| Compound | Space group | Case | experimental value | Method | Remark | Result |
|---|---|---|---|---|---|---|
| V5Ge3 | I4/mcm, tetragonal | - | a = 9.566, c = 4.841 Å (polycrystal, powder X-ray diffraction) | optB88-vdW | - | cell parameter a 9.564 Å; cell parameter along the c axis 4.832 Å |
| C15 LaRu2 | Fd-3m, cubic | - | a = 7.702 Å (cubic Laves phase, MgCu2 type) | PBE0 | - | cell parameter a 7.649 Å |
| 3R-copper indium oxide | - | - | highest zone-centre phonon = 678 cm⁻¹ (3-layer polytype, powder, Raman) | rVV10 | without LO-TO splitting | highest optical phonon frequency at Γ 627 cm⁻¹ |
| wurtzite AlN | P63mc | - | formation enthalpy = -318 kJ/mol (hexagonal, 298 K) | rVV10 | - | E_f -1.51 eV atom⁻¹ |
| rock-salt potassium chloride | Fm-3m, cubic | - | longitudinal speed of sound = 4.09 km/s, transverse speed of sound = 2.175 km/s (295 K, Voigt-Reuss-Hill average of measured elastic constants), Debye temperature = 230 K (approximate) | BEEF-vdW | - | compressional wave velocity vp 4.01 km s⁻¹; vT 2.28 km s⁻¹; θD 229 K |
| MnI2 | P-3m1 | - | a = 4.16, c = 6.82 Å (CdI2 type) | optB88-vdW | - | cell parameter a 4.129 Å; cell parameter along the c axis 6.794 Å |
| CrB | Cmcm | - | formation enthalpy = -0.39 eV/atom (298.15 K) | r²SCANh | - | E_f -0.23 eV atom⁻¹ |
| alpha-boron suboxide | - | - | - | DFT (PBE) | - | elastic stiffness coefficient c33 458 GPa; elastic stiffness coefficient c44 178 GPa; elastic stiffness coefficient c66 230 GPa |
| beta-magnesium molybdate | - | - | formation enthalpy = -335.5 kcal/mol (298 K) | DFT (r2SCAN) | - | E_f -2.48 eV atom⁻¹ |
| Bi12GeO20 | I23, cubic | - | bulk modulus = 63.3 GPa | DFT (r2SCAN) | - | K0 62 GPa |
| orthorhombic copper germanate | Pmma, orthorhombic | at the r2SCAN+U+rVV10 geometry | - | hybrid DFT (HSE06) | on the structure from r²SCAN+U+rVV10, of the electrons alone, at long wavelengths | optical index n 1.87; birefringence Δn 0.148 |
| CeCo3B2 | P6/mmm, hexagonal | - | - | revTPSS | - | E_f -0.52 eV atom⁻¹ |